When SnSSe in #160 is calculated with vdW-DF-C09, the volume is 22.8 A^3/atom.
We ran DFT-LDA on Cd2SSe in P4/mmm (at 2 GPa) and found that its volume is 20.1 A^3/atom.
We ran GFN1-xTB (tight binding) on InGa2P3 in R3 and found that its volume is 23.4 A^3/atom.
When Rh$_5$B$_4$ in #194 (at 6 GPa) is calculated with GGA-PBEsol, the volume is 10.5 A^3/atom. Experimentally, Rh5B4 (P63/mmc) at ambient pressure has a volume of 10.72 Å³/atom (diffraction).
When Ag$_2$CuSn in #25 is calculated with MACE-MPA-0 (machine-learned potential), the volume is 17.9 A^3/atom.
We ran GGA-PBEsol on Ti$_2$SiO$_6$ in #5 (-2% uniaxial strain along [001]) and found that its volume is 16.4 A^3/atom.
When In$_2$Ga$_2$SeTe$_3$ in #42 (at 6 GPa) is calculated with MACE-MPA-0 (machine-learned potential), the volume is 25.7 A^3/atom.
We ran GFN1-xTB (tight binding) on GeSi$_2$ in #8 (at 6 GPa) and found that its volume is 21.4 A^3/atom.
When Sr$_6$SiGeO$_2$ in #51 (+0.8% biaxial strain in the (001) plane) is calculated with GGA-PBE, the volume is 26.6 A^3/atom.
When Al$_4$P$_2$BiSb in #25 is calculated with GGA-PBE, the volume is 25.8 A^3/atom.
When SrCa$_2$F$_6$ in #164 (-2.4% biaxial strain in the (0001) plane) is calculated with GGA-PBE, the volume is 14.6 A^3/atom.
When WNb$_3$ in #123 (+0.8% biaxial strain in the (100) plane) is calculated with r2SCAN meta-GGA, the volume is 17.4 A^3/atom.
When Nb2O5 in P2/m is calculated with GGA-PBEsol, the volume is 13.7 A^3/atom. Measurements on Nb2O5 (C2/c) find a volume of 11.91 Å³/atom (diffraction).
We ran PET-OMAD-S (machine-learned potential) on Pb$_3$PSb in #3 (Pmm2 order) (remark: doubtful) and found that its volume is 33.6 A^3/atom.
We ran PET-OMat-S (machine-learned potential) on Ga3Ge2 in P4/mbm and found that its volume is 20.1 A^3/atom.
When Pt$_3$Zn$_3$Ga$_2$ in #25 is calculated with GGA-PBEsol, the volume is 14.5 A^3/atom.
We ran r2SCAN meta-GGA on Ba$_3$ZrTi$_2$O$_9$ in #99 (-1% uniaxial strain along [001]) and found that its volume is 13.5 A^3/atom.
We ran r2SCAN+D3(BJ) on antifluorite Mg$_2$Pb and found that its volume is 25.9 A^3/atom. When it is measured, the volume is 26.62 Å³/atom (diffraction).
When RuPdNi$_2$Ge$_4$ in #6 (-1.5% biaxial strain in the (001) plane) is calculated with GGA-PBE, the volume is 14.8 A^3/atom.
We ran DFT-LDA on GaS in #166 (-3% uniaxial strain along [1-100]) and found that its volume is 20.5 A^3/atom. Experimentally, unstrained GaS (P63/mmc) has a volume of 21.57 Å³/atom (diffraction).
We ran optB88-vdW on rocksalt NaF in #225 and found that its volume is 12.6 A^3/atom. As measured, it has a volume of 12.44 Å³/atom (303 K, diffraction).
When Fe$_4$O$_3$F$_5$ in #38 (-2.25% uniaxial strain along [010]) is calculated with GGA-PBE, the volume is 11.3 A^3/atom.
When Ga$_2$PAs in #8 (+1.5% uniaxial strain along [100]) is calculated with GGA-PBEsol, the volume is 21.5 A^3/atom.
We ran PBE+U on Ba$_3$Fe$_2$TiO$_8$ in #40 and found that its volume is 14.7 A^3/atom.
When Co$_2$NiSi$_6$ in #164 (at 2 GPa) is calculated with GFN1-xTB (tight binding), the volume is 13.8 A^3/atom.
We ran PET-OMat-S (machine-learned potential) on wüstite (FeO) (+2% biaxial strain in the (001) plane) and found that its volume is 10.6 A^3/atom. In the lab, unstrained FeO (Fm-3m) shows a volume of 10.12 Å³/atom (298 K, diffraction).
When W$_3$SnSSe$_7$ in #156 (-1.6% biaxial strain in the (0001) plane) is calculated with PBE+D3(BJ), the volume is 20.0 A^3/atom.
When RbGeI$_3$ in #221 (at 1.5 GPa) is calculated with DFT-LDA, the volume is 36.1 A^3/atom. Experimentally, RbGeI3 (Pm-3m) at ambient pressure has a volume of 43.07 Å³/atom (diffraction).
When Pb$_3$HfTi$_2$O$_9$ in #65 (at 2 GPa) is calculated with PET-MAD-S 1.6 (machine-learned potential), the volume is 12.7 A^3/atom.
When hcp Y in #194 (-1.5% uniaxial strain along [11-20]) is calculated with GGA-PBEsol, the volume is 31.0 A^3/atom. In the lab, unstrained Y (P63/mmc) shows a volume of 33.79 Å³/atom (diffraction).
We ran PET-OMat-S (machine-learned potential) on InAlPSb in #25 and found that its volume is 28.0 A^3/atom.
We ran GGA-PBEsol on rocksalt ZrAs (+0.5% biaxial strain in the (001) plane) and found that its volume is 19.9 A^3/atom. Measurements on unstrained ZrAs (P63/mmc) find a volume of 20.16 Å³/atom (diffraction).